First-principles data

| Compound | Symmetry | System | Method | Calculated band gap [eV] | lab value |
|---|---|---|---|---|---|
| BeZn4Se3Te2 | Imm2, no. 44 | (100) slab, 4.0-Å-thick slab | r2SCAN | 2.54 | - |
| Hf4Ta3MoGe4 | Pm, no. 6 | - | PBEsol | 0.00 | - |
| ZrMoGe | Pnma, no. 62 | (001) slab, 16.6-Å-thick slab | HSE12s | 0.00 | - |
| Sr3InAlSi2 | Imm2, no. 44 | (010) slab, 7.2-Å-thick slab | HSE06 | 0.00 | - |
| CoNiCu3 | R3m | (11-20) surface, 3.7 Å film | HSE06 | 0.00 | - |
| Sc5Ir4In | P4/mmm, no. 123 | (110) slab, 8.8-Å-thick slab | r2SCAN | 0.00 | - |
| Cd2OSe | I-42d, no. 122 | (110) slab, 7.9-Å-thick slab | HSE06 | 1.71 | - |
| CuNbO3 | P2_1/c, no. 14 | - | r2SCANh | 1.51 | CuNbO3 (phase not stated): band gap = 2.0 eV (approximate) |
| MgMn2Rh3 | P4/mmm, no. 123 | - | HSE06 | 0.00 | - |
| ordered Hf0.25Zr0.25Ti0.5SSe | C2/m, no. 12 | - | HSE06+D3(BJ) | 0.27 | - |
| CoPt4 | - | (10-11)-cut slab, thickness ≈ 7 Å, indexed as {733} in the underlying cubic cell, Pd substituted for the outermost Pt | HSE06 | 0.00 | - |
| Li2CdGeS4 | Fmm2 | - | HSE06 | 3.43 | Li2CdGeS4 (Pmn21): band gap = 3.05 eV (powder, diffuse reflectance) |
| InGaTe3 | P2_1/c, no. 14 | (010) slab, 8.1-Å-thick slab | HSE06 | 1.78 | - |
| ScGaAl | Pnma, no. 62 | (010) slab, 8.1-Å-thick slab | HSE06 | 0.00 | - |
| ThCuAsO | P4/nmm, no. 129 | (100) slab, 3.9-Å-thick slab | N12-SX | 0.36 | - |
| Fr5AuBr4 | I4/mmm, no. 139 | (100) slab, 7.8-Å-thick slab | HSE06 | 2.46 | - |
| BaMoO4 | P2_1/m, no. 11 | - | r2SCAN | 4.50 | BaMoO4 (scheelite, I41/a): optical gap = 4.5 eV (powder, ball-milled 5 h at 500 rpm, crystallite size 24 nm, UV-Vis absorption) |
| HfCu2Al | P6_3/mmc, no. 194 | (10-10) slab, 3.6-Å-thick slab | HSE06 | 0.00 | - |
| TiV2N | P4/nmm | (100) surface, 9.0 Å film | r2SCAN | 0.00 | - |
| CaMg3Zn | P2_1/m, no. 11 | (001) slab, 7.8-Å-thick slab | PBEsol | 0.00 | - |
| CePd2In8 | C2/m, no. 12 | - | HSE12s | 0.00 | - |
| In3Au6BiSb2 | Cm | - | PBEsol | 0.00 | - |
| WAs2 | C2/m, no. 12 | (010) slab, 9.9-Å-thick slab | HSE06 | 0.00 | - |
| Ag8Al | I4/mmm, no. 139 | (100) slab, 12.8-Å-thick slab | HSE06 | 0.00 | - |
| Pt2AuGa2 | P4/mbm, no. 127 | (100) slab, 3.7-Å-thick slab | HSE06 | 0.00 | - |
| HfTaSe2Te2 | P2/m, no. 10 | - | HSE06+D3(BJ) | 0.00 | - |
| RhCo | I4_1/amd, no. 141 | (110) slab, 9.0-Å-thick slab | HSE06 | 0.00 | - |
| SrNiAl2 | Cmcm | (110) surface, 7.7 Å film | HSE06 | 0.00 | - |
| Cs2NbCl4Br2 | I4/mmm, no. 139 | - | SG4 | 0.00 | - |
| Ag2GaBS4 | I-4, no. 82 | (100) slab, 8.2-Å-thick slab | HSE06 | 2.68 | - |
| HfTiN | C2/m | (001) surface, 19.4 Å film | HSE06 | 0.00 | - |
| Ag3Al7 | C2/m, no. 12 | (110) slab, 8.7-Å-thick slab | HSE06 | 0.00 | - |